{"compound": "Ba2(SeO3)(SeO4)", "space_group": "Pmc21, no. 26", "method": "r²SCANh", "theoretical band gap [eV]": 5.14}
{"compound": "UHfTa2C4", "space_group": "R-3m", "system": "no spin", "method": "DFT-r2SCAN", "density [g/cm³]": 14.05, "cohesive energy [eV/atom]": 8.03, "states at Fermi level [per eV per atom]": 0.479}
{"compound": "BiScSe3", "space_group": "P21/m, no. 11", "system": "without spin polarization", "method": "r²SCAN+rVV10", "bulk modulus [GPa]": 34}
{"compound": "NaClO4·H2O", "space_group": "C2/c, no. 15", "method": "r²SCAN+rVV10", "formation energy [eV/atom]": -0.82, "experiment": "formation enthalpy = -678 kJ/mol for NaClO4(H2O) (monoclinic, 298 K)"}
{"compound": "brezinaite (Cr3S4)", "method": "DFT-PBE", "net magnetic moment [μB/atom]": 0.00}
{"compound": "KCaBi", "space_group": "Pnma", "system": "no spin", "method": "DFT-r2SCAN", "formation energy [eV/atom]": -0.88}
{"compound": "Tl2RaBaO5", "space_group": "Cc, no. 9", "method": "DFT-r2SCAN", "energy to give off O2 [eV per molecule]": 2.82, "mass that the first step gives off as O2 [%]": 1.9}
{"compound": "Ag2HgSnS4", "space_group": "Pmn21, no. 31", "method": "DFT-PBE", "volume [Å³/atom]": 25.4}
{"compound": "α-CoSO4", "method": "r²SCAN+U", "spin polarisation of a current along its best direction [%]": 0.0, "largest altermagnetic splitting [eV]": 0.00, "mean altermagnetic splitting [eV]": 0.000, "lead of the best altermagnetic order over the best other [meV per magnetic atom]": -1.2}
{"compound": "Y2O3", "space_group": "R-3c, no. 167", "method": "a learned potential, on a structure that the potential relaxed and DFT didn't", "volume by a learned potential, on a structure that it relaxed and DFT didn't [Å³ per atom]": 14.41, "formation energy by a learned potential, on a structure that it relaxed and DFT didn't [eV per atom]": -3.942, "energy above rivals by a learned potential, on a structure that it relaxed and DFT didn't [meV per atom]": 50, "experiment": "Y2O3 (C): formation enthalpy = -1905.3 kJ/mol (298 K); Y2O3 (Ia-3): volume = 14.87 Å³/atom (diffraction)"}
{"compound": "RbPdF4", "space_group": "P4/mmm, no. 123", "method": "DFT-r2SCAN", "net magnetic moment [μB/atom]": 0.00}
{"compound": "BaPdTe", "space_group": "P213", "method": "DFT-r2SCAN", "density [g/cm³]": 6.66, "energy above competing phases [meV/atom]": 215, "cohesive energy [eV/atom]": 4.00}